With HSE06@PBE, we obtain for Zn$_{3}$SSe$_{2}$ (Cmc2$_{1}$) (-4.5% biaxial strain in the (100) plane) a calculated band gap of 2.80 eV.
Calculations on WHfN$_{2}$ (P$\bar{3}$m1) with PBEsol yield a calculated band gap of 0.00 eV.
With optB88-vdW, we obtain for AlYN$_{2}$ (P3m1) a hole mass (harmonic mean over directions) of 1.710 m_e, a shear modulus (Hill average) of 40.25 GPa, a Young's modulus (Hill average) of 109.4 GPa, an elastic constant C11 of 192.3 GPa and an elastic constant C12 of 81.03 GPa.
Calculations on In2TeSe (R3m) with LDA (remark: doubtful) yield an elastic constant C44 of 13.87 GPa and a Poisson's ratio (Hill average) of 0.275.
Calculations on InCuPb$_{2}$ (P4/mmm) with vdW-DF-C09 yield a density of states within about 0.2 eV of the Fermi level of 0.404 states/eV per atom and a mean Fermi velocity of 9.775 10⁵ m/s.
Calculations on zirconium titanate (Pnc2) with r2SCAN yield a volume of 11.3 Å³ per atom.
Calculations on HfZrN (Cmmm) with PBEsol yield a volume of 15.4 Å³ per atom.
With PBE, we obtain for In$_{2}$Sc$_{3}$N$_{5}$ (R$\bar{3}$m) an elastic constant C13 of 88.64 GPa, an elastic constant C33 of 354.5 GPa, an elastic constant C44 of 84.90 GPa, a Poisson's ratio (Hill average) of 0.253, a longitudinal speed of sound in a polycrystal of 7.414 km/s and a transverse speed of sound in a polycrystal of 4.264 km/s.
With PBEsol, we obtain for Sr3GeSe (P3m1) an energy of formation of -0.87 eV per atom.
With revPBE, we obtain for SiGeS$_{4}$ (P2$_{1}$) a calculated band gap of 1.84 eV.
Calculations on Al4NPAs2 (I-4) with PBEsol yield a volume of 18.3 Å³ per atom.
Calculations on selenium disulfide (C2) (-1% biaxial strain in the (010) plane) with PBE+D3(BJ) yield a volume of 23.5 Å³ per atom.
With PBEsol, we obtain for Al$_{2}$PAs (Cc) (remark: doubtful) a mean electron mass of 0.31 electron masses.
With PBEsol, we obtain for orthorhombic dinickel germanide a density of 9.183 g/cm³, a mean distance to the nearest neighbour of 2.361 Å, a lattice constant a of 5.039 Å, a lattice constant b of 3.794 Å, a lattice constant c of 7.189 Å and a mean distance from the Ni site to its 13 nearest neighbours of 2.584 Å.
Calculations on WNb$_{3}$Si$_{8}$ (Immm) with r2SCAN yield a calculated band gap of 0.00 eV.
Calculations on Fe$_{3}$InO$_{6}$ (R3) with SevenNet-l3i5 (machine-learned potential) yield a volume of 11.2 Å³ per atom.
With PBE0@PBE, we obtain for In$_{3}$Se$_{2}$S (Cm) a calculated band gap of 1.59 eV.
Calculations on Zn2Hg2S2TeSe (Pm) (-0.5% biaxial strain in the (001) plane) with Stillinger-Weber (force field) yield an energy relative to the unstrained cell of 0.477 meV/atom and a mean in-plane stress, positive in tension of -0.581 GPa.
Calculations on a freestanding sheet of SnZrSe$_{2}$Te$_{2}$ (+2.4% uniaxial strain along a shortest lattice vector) with PBEsol (remark: doubtful) yield a density of states within about 0.2 eV of the Fermi level of 0.320 states/eV per atom and an energy relative to the unstrained cell of 3.769 meV/atom.
With MACE-MPA-0 (machine-learned potential), we obtain for PZT 50/50 (Pmm2) (remark: doubtful: it relaxed to a cell whose proportions differ from the given one's by over 8%) a lowest optical phonon at the zone centre (negative if imaginary) of 37.41 cm⁻¹.
Calculations on Ni (Fm-3m) (+0.8% uniaxial strain along [001]) with MACE-MPA-0 (machine-learned potential) yield a volume of 10.9 Å³ per atom. As measured, unstrained Ni (Fm-3m) has a volume of 10.94 Å³/atom (293 K, diffraction).
With PBE, we obtain for Pb$_{2}$CGe (P3m1) a volume of 23.8 Å³ per atom.
Calculations on SnCaSe$_{2}$ (R$\bar{3}$m) (+1.5% biaxial strain in the (11-20) plane) with mBJ yield a calculated smallest direct gap of 1.644 eV.
With SevenNet-0 (machine-learned potential), we obtain for ZnCd$_{3}$Se$_{2}$Te$_{2}$ (P3m1) (-3% uniaxial strain along [0001]) an energy relative to the unstrained cell of 3.825 meV/atom and a uniaxial stress, positive in tension of -1.253 GPa.
With PBE, we obtain for Ir$_{2}$FeHoC$_{2}$ (P$\bar{6}$2m) a volume of 12.2 Å³ per atom.
Calculations on a freestanding sheet of molybdenum(VI) oxide (+0.8% biaxial strain in its plane) with TPSS yield a calculated smallest direct gap of 2.981 eV.
With SevenNet-l3i5 (machine-learned potential), we obtain for In$_{2}$KCl$_{3}$ (Immm) (remark: without LO-TO splitting) a top optical phonon of 117 cm⁻¹.
With r2SCAN+rVV10, we obtain for AlB$_{5}$N$_{6}$ (Amm2) a calculated band gap of 2.83 eV.
Calculations on PtPd2NiGe4 (Pm) with PBE yield a shortest distance from Ni to its first shell of neighbours of 2.441 Å and a longest distance from Ni to its first shell of neighbours of 2.551 Å.
With PBEsol, we obtain for CuCo2MnGe2 (P-3m1) (+2.25% shear strain between [1-100] and [0001]) a net moment of 0.60 μB per atom.
Calculations on Fe5B2Sn (I4/mcm) with PBE yield a net moment of 1.11 μB per atom.
Calculations on In$_{2}$Cu$_{3}$Ag$_{3}$ (Pmm2) (+1% uniaxial strain along [100]) with PBEsol yield a lattice constant a of 2.941 Å, a lattice constant b of 8.623 Å, a lattice constant c of 5.191 Å, a density of 9.382 g/cm³, a mean distance to the nearest neighbour of 2.677 Å and a shortest distance from Ag to its first shell of neighbours of 2.614 Å.